Simulation summary

Experimentally, Ga2PAs (alloy, F-43m) has a band gap of 2.0 eV (300 K). According to DFT-PBE, CuPt-ordered Ga2PAs (R3m) has a computed maximum bandgap in the neighbourhood of the Fermi energy of 0.714 eV and a computed electronic gap between occupied and empty levels of 0.714 eV.
At the DFT (LDA) level, a neutral molybdenum monovacancy (VMo) in 2H-MoSe2 (+3.6% biaxial strain in the (0001) plane, 24-atom supercell) (remark: doubtful) shows a net spin magnetisation per cell of 0.000 μ_B.
At the DFT-PBE level, a neutral Au vacancy in AuCuSnBi (P3m1) (36-atom cell) shows a near-Fermi-level density of states (DOS, window half-width ≈ 0.4 eV) of 0.410 states/eV per atom.
According to PET-OMAD-S (machine-learned potential), Al4P2AsSb (R3m, rhombohedral) has a volume per atom of 23.0 A^3/atom.
At the DFT-PBE level, a neutral carbon monovacancy (VC) (next to 3 Hf and 3 Ta) in Hf2Ta3C5 (C2/m, monoclinic) (relative to the pure elements, supercell of 30 atoms) (remark: doubtful: it includes the strain energy of another functional's geometry) shows a defect formation energy of 0.91 eV.
According to DFT (r2SCAN), a 2D form of HfSSe (Cm, monoclinic) (2L) (remark: doubtful) has an average electron effective mass of 0.41 m_e.
At the LAK level, the (001) facet of Ge (H-terminated 17.3 Å slab) shows an ionization potential of 4.70 eV.
In experiments on CrCl3 (R-3), the ordered moment is 2.86 μB (for Cr, at 5.5 K, by neutron diffraction, on a single crystal). At the rev-vdW-DF2 level, rhombohedral CrCl3 (R-3) shows a largest local magnetic moment (spin contribution) of 2.842 μ_B.
According to DFT-PBEsol, a (010) film of TiAl2 (about 12 Å thick, with Ni for the outermost Al) has an average nearest-neighbor distance of 2.609 angstrom, a distance between the outermost atomic planes of 9.903 angstrom and a first-neighbor distance from a substitutional site to the film's host atoms of 2.472 angstrom.
At the DFT-PBEsol level, HfSn2GeO8 (Immm) shows a volume per atom of 11.6 A^3/atom.
According to SevenNet-l3i5 (machine-learned potential), the (010) facet of HfSnO4 (Cmmm, orthorhombic) (6.8 Å slab) has a γ_surf of 0.96 J/m².
At the HSE06@PBE level, a 2D form of InGaS2 (R3m, rhombohedral) (3L) (remark: doubtful) shows an ionization potential of 6.68 eV.
According to DFT-PBE, the (100) facet of Pt2Pd3 (C2/m, monoclinic) (12.1 Å slab) has an average nearest-neighbor distance of 2.729 angstrom, an extent of the slab's atomic coordinates along the surface normal of 10.98 angstrom and a shortest interatomic distance of 2.691 angstrom.
According to r²SCAN+rVV10, the (111) surface of L12 AgPt3 (Pm-3m) (4.5 Å film) (remark: doubtful: it includes the strain energy of another functional's geometry) has a γ_surf of 1.74 J/m².
According to DFT (r2SCAN), Al2PO5 (P-1, triclinic) (remark: doubtful) has a hole effective mass (harmonic mean over directions) of 4.998 m_e.
At the MACE-MPA-0 (machine-learned potential) level, the (11-20) facet of Cd2Zn3Se2Te3 (R3m, rhombohedral) (8.7 Å slab) shows a γ_surf of 0.17 J/m².